DFT results

When AgH<sub>4</sub>GaO<sub>4</sub> (P2/m) is calculated with PBE+D3, the volume is 9.4 Å³/atom.
We ran rev-vdW-DF2 on ordered MoSe<sub>0.5</sub>Te<sub>1.5</sub> (P3m1) and found that its volume is 25.0 Å³/atom.
We ran GGA-PBEsol on LaRu2Ge2 (I4/mmm) and found that its volume is 18.3 Å³/atom.
Measurements on unstrained ZnTe (P63mc) find a volume of 27.59 Å³/atom (diffraction). When hexagonal ZnTe (P6<sub>3</sub>mc) (biaxially strained by +1.6% in the (0001) plane) is calculated with GGA-PBE, the volume is 30.2 Å³/atom.
We ran GGA-PBE on Ba<sub>2</sub>FeNbO<sub>6</sub> (Amm2) (biaxially strained by -0.8% in the (001) plane) and found that its volume is 13.5 Å³/atom.
We ran GGA-PBEsol on CdZn3S4 (P3m1) (+1.5% biaxial strain in the (0001) plane) and found that its volume is 20.9 Å³/atom.
We ran SevenNet-0 (machine-learned potential) on Mg3CdCu4O8 (Amm2) and found that its volume is 11.7 Å³/atom.
When Sn2GeSi (R3m) is calculated with GGA-PBE, the volume is 29.1 Å³/atom.